{"compound": "PtNiGeSi", "space_group": "Pmc2₁", "method": "GGA-PBE", "a-axis length [angstrom]": 3.548, "unit cell dimension b [angstrom]": 6.000, "c [angstrom]": 5.482, "calculated density [g/cm3]": 10.09, "average nearest-neighbor distance ⟨dNN⟩ [angstrom]": 2.364}
{"compound": "Hf9W4S", "space_group": "P63/mmc", "method": "GGA-PBEsol", "a-axis length [angstrom]": 8.584, "c [angstrom]": 8.490, "calculated density [g/cm3]": 14.55, "average nearest-neighbor distance ⟨dNN⟩ [angstrom]": 2.702, "shortest Hf nearest-neighbour distance [angstrom]": 2.638, "maximum distance from Hf to its first-shell neighbors [angstrom]": 3.216}
{"compound": "Nb5N6", "space_group": "P63/mcm", "system": "+1.5% biaxial strain in the (0001) plane", "method": "r2SCAN meta-GGA", "a-axis length [angstrom]": 5.287, "c [angstrom]": 10.31, "calculated density [g/cm3]": 7.296, "average nearest-neighbor distance ⟨dNN⟩ [angstrom]": 2.160, "shortest N nearest-neighbour distance [angstrom]": 2.144, "maximum distance from N to its first-shell neighbors [angstrom]": 2.204, "measured": "unstrained Nb5N6 (P63/mcm): a = 5.193, c = 10.38 Å (diffraction)"}
{"compound": "Tm₄Mn₂FeC₆", "space_group": "C2/m", "method": "GGA-PBE", "a-axis length [angstrom]": 7.494, "unit cell dimension b [angstrom]": 5.806, "c [angstrom]": 8.374, "angle between the a and c axes of the conventional cell [°]": 95.40}
{"compound": "orthorhombic tungsten(IV) telluride", "method": "rVV10", "a-axis length [angstrom]": 3.566, "unit cell dimension b [angstrom]": 6.371, "c [angstrom]": 14.28, "calculated density [g/cm3]": 8.986, "average nearest-neighbor distance ⟨dNN⟩ [angstrom]": 2.791, "smallest separation between any tungsten atom and another atom [angstrom]": 2.753, "measured": "a = 3.496, b = 6.282, c = 14.073 Å (orthorhombic Td, earlier experimental lattice parameter, on the paper's own axes), density 9.43 g/cm³ (orthorhombic, 298 K)"}
{"compound": "Li₂TaNbO₆", "space_group": "R3̄", "system": "+2.4% biaxial strain in the (0001) plane", "method": "GGA-PBEsol", "a-axis length [angstrom]": 5.290, "c [angstrom]": 13.50, "calculated density [g/cm3]": 5.844, "average nearest-neighbor distance ⟨dNN⟩ [angstrom]": 2.003, "shortest Li nearest-neighbour distance [angstrom]": 2.065, "maximum distance from Li to its first-shell neighbors [angstrom]": 2.065}
{"compound": "CoPd", "space_group": "P3m1", "system": "+1.2% uniaxial strain along [0001]", "method": "GGA-PBE", "a-axis length [angstrom]": 2.682, "c [angstrom]": 12.96, "calculated density [g/cm3]": 10.20, "average nearest-neighbor distance ⟨dNN⟩ [angstrom]": 2.575, "shortest Co nearest-neighbour distance [angstrom]": 2.438, "maximum distance from Co to its first-shell neighbors [angstrom]": 2.682}
{"compound": "W₃MoS₈", "space_group": "P6̄m2", "method": "PBE+D3(BJ)", "a-axis length [angstrom]": 3.153, "c [angstrom]": 24.26, "calculated density [g/cm3]": 7.188, "average nearest-neighbor distance ⟨dNN⟩ [angstrom]": 2.405, "shortest S nearest-neighbour distance [angstrom]": 2.400, "maximum distance from S to its first-shell neighbors [angstrom]": 2.407}
{"compound": "Pb₂ZrSnO₆", "space_group": "P4/mmm", "method": "GGA-PBE", "a-axis length [angstrom]": 4.172, "c [angstrom]": 8.257, "calculated density [g/cm3]": 8.323, "average nearest-neighbor distance ⟨dNN⟩ [angstrom]": 2.237, "smallest separation between any lead atom and another atom [angstrom]": 2.911}
{"compound": "Ti₂CoNiSi₂", "space_group": "Amm2", "system": "-1.5% biaxial strain in the (010) plane", "method": "GGA-PBEsol", "a-axis length [angstrom]": 7.210, "unit cell dimension b [angstrom]": 10.53, "c [angstrom]": 5.905, "calculated density [g/cm3]": 5.992, "average nearest-neighbor distance ⟨dNN⟩ [angstrom]": 2.371, "shortest Co nearest-neighbour distance [angstrom]": 2.287}
{"compound": "NiFe", "space_group": "C2/m", "method": "GGA-PBE", "a-axis length [angstrom]": 8.333, "unit cell dimension b [angstrom]": 2.523, "c [angstrom]": 4.389, "calculated density [g/cm3]": 8.375, "average nearest-neighbor distance ⟨dNN⟩ [angstrom]": 2.461, "angle between the a and c axes of the conventional cell [°]": 100.1, "measured": "NiFe (tetrataenite, P4/mmm): density 8.275 g/cm³ (calculated from cell)"}
{"compound": "YAl2GaN4", "space_group": "Cmmm", "system": "+4.5% biaxial strain in the (010) plane", "method": "GGA-PBE", "a-axis length [angstrom]": 6.471, "unit cell dimension b [angstrom]": 8.308, "c [angstrom]": 3.280, "calculated density [g/cm3]": 5.058, "average nearest-neighbor distance ⟨dNN⟩ [angstrom]": 2.043, "shortest N nearest-neighbour distance [angstrom]": 1.938}